{"formula": "CdTe", "xc": "LDA", "isotropic Poisson ratio (VRH)": 0.382, "vL (polycrystal) [km s⁻¹]": 3.374, "vt (polycrystal) [km s⁻¹]": 1.472, "Debye temperature (elastic) [K]": 154.9, "measured": "Poisson's ratio 0.4, longitudinal speed of sound 3.4 km/s (zincblende, 300 K), transverse speed of sound 1.7 km/s (zincblende, 300 K), Debye temperature 164 K (sphalerite, 0 K)"}
{"formula": "RuSe₂", "sg": "Pa-3, cubic", "xc": "PBE", "isotropic Poisson ratio (VRH)": 0.226, "vL (polycrystal) [km s⁻¹]": 5.769, "vt (polycrystal) [km s⁻¹]": 3.431, "Debye temperature (elastic) [K]": 431.6}
{"formula": "Ge", "xc": "LDA", "isotropic Poisson ratio (VRH)": 0.197, "empirical-model Hv [GPa]": 8.310, "vL (polycrystal) [km s⁻¹]": 5.143, "vt (polycrystal) [km s⁻¹]": 3.158, "Debye temperature (elastic) [K]": 371.1, "measured": "Poisson's ratio 0.278 (diamond cubic, 125 to 375 K), Knoop hardness 800 kgf/mm² (diamond, 298 K), longitudinal speed of sound 5.32 km/s, transverse speed of sound 3.1 km/s (293 K), Debye temperature 366 K"}
{"formula": "CdS", "sg": "F-43m, cubic", "case": "in the unit cell of CdSe", "xc": "LDA", "isotropic Poisson ratio (VRH)": 0.260, "vL (polycrystal) [km s⁻¹]": 3.818, "vt (polycrystal) [km s⁻¹]": 2.176, "Debye temperature (elastic) [K]": 238.4, "measured": "unstrained CdS (P63mc): Poisson's ratio 0.364 (isotropic average of measured elastic constants), longitudinal speed of sound 4.47 km/s, Debye temperature 219 K; unstrained CdS (hexagonal, point group 6mm, P63mc): transverse speed of sound 1800 m/s (single crystal, shear mode)"}
{"formula": "Pb₄C₃Ge", "sg": "P-43m, cubic", "xc": "PBE+D3(BJ)", "isotropic Poisson ratio (VRH)": 0.255, "vL (polycrystal) [km s⁻¹]": 3.515, "vt (polycrystal) [km s⁻¹]": 2.016, "Debye temperature (elastic) [K]": 236.5}
{"formula": "cubic PbZrO3", "sg": "Pm-3m", "xc": "LDA", "isotropic Poisson ratio (VRH)": 0.295, "vL (polycrystal) [km s⁻¹]": 5.978, "vt (polycrystal) [km s⁻¹]": 3.222, "Debye temperature (elastic) [K]": 445.6}
{"formula": "Hf₄CN₃", "sg": "Pm-3m, cubic", "xc": "r²SCAN", "isotropic Poisson ratio (VRH)": 0.231, "vL (polycrystal) [km s⁻¹]": 6.245, "vt (polycrystal) [km s⁻¹]": 3.693, "Debye temperature (elastic) [K]": 536.5}
{"formula": "BaCaNb2O6", "sg": "Fm-3m", "case": "on the lattice of BaSrNb2O6", "xc": "vdW-DF-cx", "isotropic Poisson ratio (VRH)": 0.287, "vL (polycrystal) [km s⁻¹]": 7.191, "vt (polycrystal) [km s⁻¹]": 3.929, "Debye temperature (elastic) [K]": 548.9}